Within HSE06 hybrid DFT, orthorhombic Pb4SnTe5 (Immm, no. 71) is found to have a volume of 34.1 Å³ per atom.
CsAgCl2 (R-3m) was studied in HSE06 hybrid DFT, where its volume equals 50.0 Å³ per atom. Experiment gives CsAgCl2 (Cmcm) a volume of 29.84 Å³/atom (diffraction).
Within r2SCAN+D4, monoclinic lithium peroxide (C2/m, no. 12) is found to have a volume of 8.7 Å³ per atom. Experimentally, LiO (P63/mmc) has a volume of 8.47 Å³/atom (diffraction).
Within BEEF-vdW, rhombohedral CuTlO2 (R-3m, no. 166) is found to have a volume of 16.4 Å³ per atom.
Within SOGGA, AgGaTe2 (I-42d) is found to have a volume of 29.4 Å³ per atom. In the lab, AgGaTe2 (I-42d) shows a volume of 29.51 Å³/atom (diffraction).
Within r2SCAN meta-GGA, tetragonal K2NbF4 (I4/mmm, no. 139) is found to have a volume of 17.3 Å³ per atom.
Within DFT-LDA, cubic CaPbScIn (F-43m, no. 216) is found to have a volume of 24.1 Å³ per atom.
HfSn2Se6 (R-3) (+3.6% uniaxial strain along [11-20]) was studied in BEEF-vdW, where its volume equals 30.0 Å³ per atom.
tetragonal ordered Ta2Ge0.5Si0.5 (I422, no. 97) was studied in DFT-LDA, where its volume equals 15.8 Å³ per atom.
Within HSE06 hybrid DFT, orthorhombic SnSi4C (Imm2, no. 44) (at p = 12 GPa) is found to have a volume of 16.7 Å³ per atom.
Within HISS, orthorhombic ordered Sn0.2Si0.8C (Imm2, no. 44) is found to have a volume of 11.1 Å³ per atom.
γ-TiCu ((110) biaxial strain, ε = -1.5%) was studied in r2SCAN-L, where its volume equals 14.0 Å³ per atom. Experimentally, unstrained TiCu (P4/nmm) has a volume of 14.22 Å³/atom (diffraction).
Within vdW-DF-cx, ZnSe (P3m1) (+2% biaxial strain in the (0001) plane) is found to have a volume of 24.1 Å³ per atom. As measured, unstrained ZnSe (F-43m) has a volume of 22.55 Å³/atom (diffraction).
hexagonal Sr2PdGa3 (P-6m2, no. 187) was studied in r2SCAN meta-GGA, where its volume equals 25.3 Å³ per atom.
Within PET-MAD-S 1.6 (machine-learned potential), NaAgCdSiS2Se2 (P1) is found to have a volume of 24.6 Å³ per atom.
Within r2SCAN meta-GGA, cubic hafnium disulfide (Fd-3m, no. 227) is found to have a volume of 23.2 Å³ per atom.